DFT-PBEsol run on TlIn3H4O4 (space group P1) (remark: doubtful: it includes the strain energy of another functional's geometry) finished: formation energy = -0.62 eV/atom
DFT-r2SCAN run on strontium palladium germanide (SrPdGe3) (space group I4mm) finished: resistivity from phonons at 300 K (in the basal plane) = 18.10 μΩ cm, resistivity from phonons at 300 K (along c) = 33.62 μΩ cm, electron-phonon coupling constant λ = 0.518, electrons' mean free path at 300 K = 7.580 nm
PET-OMAD-S (machine-learned potential) run on cubic TiAl3 finished: bulk modulus = 98 GPa [measured: TiAl3 (I4/mmm): bulk modulus = 97 GPa (ultrasonic pulse echo)]
DFT-r2SCAN run on W2IrRh intermetallic (space group Cmmm) finished: electron-phonon coupling constant λ = 0.354, electrons' mean free path at 300 K = 12.69 nm
DFT-PBEsol run on BN (space group F-43m), +2.25% shear strain between [110] and [001] finished: calculated band gap = 4.21 eV [measured: unstrained BN (cubic (zincblende), F-43m): band gap = 6.0 eV (indirect)]
HSEsol+SOC run on Nb2PtPd intermetallic (space group P4/mmm) finished: volume = 15.6 Å³/atom
DFT (LDA) run on HP1-SiS2, ε_[010] = +1.6%, uniaxial finished: volume = 21.6 Å³/atom [measured: unstrained SiS2 (I-42d): volume = 21.34 Å³/atom (diffraction)]
DFT-HSE06 run on CuCNS (space group P63mc), biaxially strained by +1% in the (10-10) plane, cell otherwise fixed finished: calculated band gap = 3.29 eV [measured: unstrained CuCNS (P63mc): band gap = 3.6 eV]
SOGGA run on CuAlBr4 (space group I-4) finished: calculated smallest direct gap = 2.461 eV [measured: CuAlBr4 (P-42c): optical gap = 4.39 eV (powder, diffuse reflectance onset)]
MACE-MPA-0 (machine-learned potential) run on La2CaNi2 (space group Cmmm) (remark: without LO-TO splitting) finished: highest zone-center phonon = 117 cm-1
PBEsol+SOC run on TiMnIrNi (space group Pmmm) (remark: not the ground state) finished: magnetic moment = 0.89 μB/atom
DFT-PBEsol run on YCuAl2 intermetallic (space group Cmcm) finished: lowest optical phonon at the zone centre (negative if imaginary) = 101.1 cm⁻¹, electron-phonon coupling constant λ = 0.298, electrons' mean free path at 300 K = 8.810 nm
PET-OMat-S (machine-learned potential) run on titanium zirconium vanadium germanide (Ti2ZrVGe2) (space group P-4m2), -0.5% equibiaxial strain in (001) finished: energy relative to the unstrained cell = 0.623 meV/atom, mean in-plane stress, positive in tension = -1.186 GPa
r²SCAN+SOC run on Ta5Ru intermetallic (space group P4/mmm) finished: volume = 17.2 Å³/atom
DFT (LDA) run on barium scandium hafnium oxide (BaSc2HfO6) (space group R3) finished: calculated band gap = 4.33 eV
PET-MAD-S 1.6 (machine-learned potential) run on WAu2Ag intermetallic (space group P4/mmm) finished: lowest optical phonon at the zone centre (negative if imaginary) = 65.10 cm⁻¹
DFT-PBEsol run on ScZrRuCu (space group P4mm) finished: formation energy = -0.41 eV/atom
DFT-HSE06 run on scandium yttrium nitride (Sc5YN6) (space group P2/m) finished: calculated smallest direct gap = 0.926 eV, hole mass (harmonic mean over directions) = 0.339 m_e
DFT-PBEsol run on Mg6SO3Se2 (space group P1), biaxially strained by +3% in the (100) plane, cell otherwise fixed finished: static dielectric constant = 10.0
DFT-HSE06 run on Cd3HgSe4 (space group Cm) (remark: doubtful: it includes the strain energy of another functional's geometry) finished: energy of mixing from CdSe and HgSe in the P63mc structure = 2.009 meV/atom
r²SCAN+D3(BJ) run on Al4TeSeS2 (space group R3m), under 4 GPa finished: calculated smallest direct gap = 1.813 eV
DFT (LDA) run on elpasolite K2LiAlH6 (remark: doubtful: it includes the strain energy of another functional's geometry) finished: formation energy = -0.43 eV/atom
DFT-HSE06 run on zinc cadmium mercury oxide (ZnCdHgO3) (space group P1) finished: electron effective mass = 0.11 m_e
r²SCAN+SOC run on Mg3PtZn2 intermetallic (space group P4/mmm), using the Mg3PtAu2 cell parameters finished: density of states within about 0.2 eV of the Fermi level = 0.268 states/eV per atom